r²SCAN predicts that the point defect In_Sb in Rh7Yb4Sb6 in Im-3m, #229 (1 of 24 replaced) has a lattice constant a of 8.717 Å, a mean distance from the doped site to its 5 nearest neighbours of 2.761 Å and a change in volume per atom of -0.044 %.
r²SCAN gives the point defect Au_Pt in PtCa2Si in R3m, #160 (1 of 7 replaced) a lattice constant a of 4.199 Å, a lattice constant c of 22.73 Å, a mean distance from the doped site to its 3 nearest neighbours of 2.494 Å and a change in volume per atom of 0.768 %.
PBEsol gives the point defect Si_Ga (9-fold site) in Ga12PdGd4 in Im-3m, #229 (1 of 24 replaced) a lattice constant a of 8.531 Å, a mean distance from the doped site to its 9 nearest neighbours of 2.813 Å and a change in volume per atom of -0.238 %.
HSE06 predicts that InGaBP3 in Cm has a lattice constant a of 12.41 Å, a lattice constant b of 3.677 Å, a lattice constant c of 5.402 Å, a density of 4.314 g/cm³, a mean distance to the nearest neighbour of 2.147 Å and a β of the conventional cell of 115.8 °.
r²SCAN predicts that AgC2N3 in Pnma, #62 has a lattice constant a of 16.05 Å, a lattice constant b of 3.540 Å and a lattice constant c of 6.202 Å. In experiments on it, a = 16.133, b = 3.612, c = 5.983 Å (diffraction, on the paper's own axes).
r²SCAN gives HgCu2SiSe2Te2 in Fmm2, #42 a lattice constant a of 8.436 Å, a lattice constant b of 8.489 Å and a lattice constant c of 11.29 Å.
r²SCAN predicts that Cu5Co4 in I4/mmm, #139 has a lattice constant a of 7.473 Å, a lattice constant c of 3.611 Å, a density of 9.116 g/cm³, a mean distance to the nearest neighbour of 2.488 Å and a mean distance from Co to its 12 nearest neighbours of 2.511 Å.
PBEsol predicts that RhTi3Hf2 in R-3m, #166 has a lattice constant a of 5.480 Å and a lattice constant c of 12.06 Å.
r²SCAN gives ordered ZrTiGe0.5Si0.5 in P4mm, #99 a lattice constant a of 3.812 Å and a lattice constant c of 7.379 Å.
r²SCAN predicts that the point defect Cu_Au (next to 4 Ag and 8 Au) in Ag4Au5 in I4/mmm, #139 (1 of 15 replaced) has a lattice constant a of 8.684 Å, a lattice constant c of 4.102 Å, a mean distance from the doped site to its 12 nearest neighbours of 2.862 Å and a change in volume per atom of -1.074 %.
HSE06 gives the point defect Y_Sc in Sc6TeO12 in R-3, #148 (1 of 12 replaced) a lattice constant a of 9.284 Å, a lattice constant c of 8.777 Å, a mean distance from the doped site to its 6 nearest neighbours of 2.244 Å and a change in volume per atom of 1.666 %.
PBEsol predicts that Ce4Fe3B6 in R-3m has a lattice constant a of 5.196 Å and a lattice constant c of 21.13 Å.
HSE06+D3 gives the point defect Cl_I in IrTe6I3 in R-3c, #167 (1 of 12 replaced) a lattice constant a of 15.50 Å, a lattice constant c of 9.894 Å, a mean distance from the doped site to its 2 nearest neighbours of 2.772 Å and a change in volume per atom of -1.270 %.
r²SCAN gives Sn4Si2Ge5N in Amm2, #38 (well-separated dopants) a lattice constant a of 11.99 Å, a lattice constant b of 8.434 Å, a lattice constant c of 12.32 Å and a shortest distance between the two N atoms of 4.521 Å.
r²SCAN gives Hf substituting for Sc in Sc2In2AlN5 in R-3m (1 in 8) a lattice constant a of 3.177 Å, a lattice constant c of 38.72 Å, a mean distance from the doped site to its 6 nearest neighbours of 2.219 Å and a change in volume per atom of 0.238 %.
r²SCAN gives the point defect Ge_As (next to 1 Al and 3 Ga) in Al5GaAs3Sb3 in P3m1, #156 (1 of 12 replaced) a lattice constant a of 4.180 Å, a lattice constant c of 20.68 Å, a mean distance from the doped site to its 4 nearest neighbours of 2.459 Å and a change in volume per atom of -0.059 %.
r²SCAN gives Y2CaO4 in Cmcm, #63 a lattice constant a of 3.299 Å, a lattice constant b of 10.99 Å and a lattice constant c of 10.88 Å.
r²SCAN predicts that AlRu4Ta3 in R-3m, #166 has a lattice constant a of 4.383 Å and a lattice constant c of 21.76 Å.
r²SCAN predicts that the point defect Cr_Sn in rock-salt SnTe (1 of 16 replaced) has a lattice constant a of 6.331 Å, a mean distance from the doped site to its 6 nearest neighbours of 3.008 Å and a change in volume per atom of -1.872 %.
r²SCAN predicts that the point defect Hg_Zn (site 5 of 6) in Zn6STe5 in Pm, #6 (1 of 12 replaced) has a lattice constant a of 7.380 Å, a lattice constant b of 4.272 Å, a lattice constant c of 10.45 Å, a mean distance from the doped site to its 4 nearest neighbours of 2.772 Å and a change in volume per atom of 1.907 %.
PBEsol predicts that a (001) film of MgRhZn (about 14 Å thick (on the ordered crystal's own axes)) has a lattice constant a of 3.739 Å, a mean distance to the nearest neighbour of 2.583 Å and a height between the outermost atoms of 11.63 Å.
r²SCAN gives the point defect Ge_Si (next to 3 Co, 5 Hf and 1 Si) in CoHf3Si3 in C2/m, #12 (1 of 18 replaced) a lattice constant a of 9.813 Å, a lattice constant b of 3.815 Å, a lattice constant c of 12.67 Å, a mean distance from the doped site to its 9 nearest neighbours of 2.597 Å and a change in volume per atom of 0.397 %.
HSE06 gives Co substituting for Mg (6-fold site) in Mg2SiO4 in Cmc21 (12.5% Co) a lattice constant a of 2.758 Å, a lattice constant b of 9.405 Å, a lattice constant c of 9.363 Å, a mean distance from the doped site to its 6 nearest neighbours of 2.080 Å and a change in volume per atom of 0.368 %.
r²SCAN gives Ru substituting for Fe in Ba3MgFe2O9 in P-3m1 (1 in 6) a lattice constant a of 5.597 Å, a lattice constant c of 6.870 Å, a mean distance from the doped site to its 6 nearest neighbours of 1.967 Å and a change in volume per atom of 1.028 %.
r²SCAN predicts that Sn2Pb3SSe4 in I4/mmm, #139 has a lattice constant a of 4.297 Å and a lattice constant c of 30.38 Å.
HSE06 gives Ge substituting for As in Cs2Al2As2O9 in P-1 (1 in 4) a lattice constant a of 5.134 Å, a lattice constant b of 7.317 Å, a lattice constant c of 8.258 Å, a mean distance from the doped site to its 4 nearest neighbours of 1.748 Å and a change in volume per atom of 0.673 %.
PBEsol gives the point defect Cd_In in InRh2Mn in P4/mmm, #123 (-1% biaxial strain in the (001) plane, 1/8 doping) a lattice constant a of 3.059 Å, a lattice constant c of 6.273 Å, a mean distance from the doped site to its 14 nearest neighbours of 2.898 Å and a change in volume per atom of 0.039 %.
r²SCAN gives Hf substituting for Ti (6-fold site) in Ti4C3Ge in P63/mmc (3.12% Hf) a lattice constant a of 3.097 Å, a lattice constant c of 22.79 Å, a mean distance from the doped site to its 6 nearest neighbours of 2.243 Å and a change in volume per atom of 0.742 %.
r²SCAN predicts that the point defect C_O (5-fold site) in Ti4O5 in I4/m, #87 (C doping level: 20%) has a lattice constant a of 6.698 Å, a lattice constant c of 4.123 Å, a mean distance from the doped site to its 5 nearest neighbours of 2.046 Å and a change in volume per atom of 2.603 %.
HSE06 gives K on the Rb site in CrF6MgRb in P312 (16.7% K doping) a lattice constant a of 5.252 Å, a lattice constant c of 6.079 Å, a mean distance from the doped site to its 6 nearest neighbours of 2.765 Å and a change in volume per atom of -0.981 %.
r²SCAN gives Ni5PtSe8 in I-4m2, #119 a lattice constant a of 7.096 Å and a lattice constant c of 10.04 Å.
r²SCAN gives the point defect In_Sb in IrHf6Sb2 in P31m, #157 (1 of 6 replaced) a lattice constant a of 7.832 Å, a lattice constant c of 3.572 Å, a mean distance from the doped site to its 9 nearest neighbours of 3.008 Å and a change in volume per atom of 0.050 %.